trigonal Ir$_{2}$NiSi$_{2}$ [P3m1, #156] was studied in PET-OMat-S (machine-learned potential) (remark: without LO-TO splitting), where its highest zone-center phonon equals 389 cm-1. Within r2SCAN, rhombohedral CdMnSe$_{2}$ [R3m, #160] (remark: not the ground state; without LO-TO splitting) is found to have a highest zone-center phonon of 215 cm-1. Within SevenNet-l3i5 (machine-learned potential), monoclinic LaY$_{2}$Co$_{4}$Pb$_{2}$ [C2/m, #12] (remark: without LO-TO splitting) is found to have a highest zone-center phonon of 299 cm-1. Within MACE-MPA-0 (machine-learned potential), trigonal Co$_{6}$N [P-31m, #162] (remark: without LO-TO splitting) is found to have a highest zone-center phonon of 475 cm-1. tetragonal Ba$_{2}$HfO$_{4}$ [I4/mmm, #139] was studied in PBEsol (remark: without LO-TO splitting), where its highest zone-center phonon equals 546 cm-1. CH4 [I-43m] (at 0.5 GPa) was studied in r²SCAN+D3(BJ) (remark: without LO-TO splitting), where its highest zone-center phonon equals 3160 cm-1. orthorhombic ordered Si$_{0.5}$Ge$_{0.375}$Sn$_{0.125}$ [Pmm2, #25] was studied in r2SCAN (remark: without LO-TO splitting), where its highest zone-center phonon equals 405 cm-1. rhombohedral MoNi$_{3}$Ag$_{4}$ [R3m, #160] was studied in EAM (force field) (remark: without LO-TO splitting), where its highest zone-center phonon equals 258 cm-1. Within PET-OMat-S (machine-learned potential), orthorhombic CoPtNi$_{2}$Si$_{4}$ [Pmm2, #25] (remark: without LO-TO splitting) is found to have a highest zone-center phonon of 414 cm-1. Within PBEsol, monoclinic Ag$_{2}$MnSiSSe$_{3}$ [Cm, #8] (remark: without LO-TO splitting) is found to have a highest zone-center phonon of 452 cm-1. MgCdHg2Te4 [I-42m] was studied in r2SCAN (remark: without LO-TO splitting), where its highest zone-center phonon equals 244 cm-1. Within PBEsol, trigonal Mg$_{6}$STe$_{5}$ [P3m1, #156] (remark: without LO-TO splitting) is found to have a highest zone-center phonon of 370 cm-1. MgMn2NbO6 [P1] was studied in HSE12 (remark: without LO-TO splitting), where its highest zone-center phonon equals 775 cm-1. tetragonal ordered Cd$_{0.2}$Hg$_{0.8}$Te [I-4, #82] was studied in LDA (remark: without LO-TO splitting), where its highest zone-center phonon equals 168 cm-1. Experiment gives Cd0.2Hg0.8Te (alloy, F-43m) a highest zone-centre phonon of 153.7 cm⁻¹ (film, 30 K, far-infrared reflectivity). RuAuP [F-43m] was studied in PET-OMat-S (machine-learned potential) (remark: without LO-TO splitting), where its highest zone-center phonon equals 251 cm-1. Al5As4Sb [Imm2] was studied in GFN1-xTB (tight binding) (remark: without LO-TO splitting), where its highest zone-center phonon equals 369 cm-1. Within PET-OMAD-S+D3(BJ) (machine-learned potential), Sc2InAlN4 [Cm] (remark: without LO-TO splitting) is found to have a highest zone-center phonon of 655 cm-1. Within SevenNet-l3i5+D3(BJ) (machine-learned potential), trigonal Nb$_{3}$TeCl$_{7}$ [P3m1, #156] (remark: without LO-TO splitting) is found to have a highest zone-center phonon of 355 cm-1. Within PBEsol, LiGeP [R3m] (remark: without LO-TO splitting) is found to have a highest zone-center phonon of 367 cm-1. Within PET-OMat-S (machine-learned potential), SiSn [F-43m] (+1.5% biaxial strain in the (111) plane) (remark: without LO-TO splitting) is found to have a highest zone-center phonon of 331 cm-1. Within PET-OMat-S (machine-learned potential), tetragonal Ti$_{2}$WGa$_{2}$ [P4/mbm, #127] (remark: without LO-TO splitting) is found to have a highest zone-center phonon of 352 cm-1. Within PET-OMat-S (machine-learned potential), cubic UNi$_{5}$ [F-43m, #216] (remark: without LO-TO splitting) is found to have a highest zone-center phonon of 396 cm-1. Within SevenNet-l3i5 (machine-learned potential), Au9Zn2Cu [Cmmm] (remark: without LO-TO splitting) is found to have a highest zone-center phonon of 166 cm-1. Within EAM (force field), tetragonal Zr$_{3}$TaPt$_{4}$Pd$_{8}$ [I4/mmm, #139] (remark: without LO-TO splitting) is found to have a highest zone-center phonon of 204 cm-1.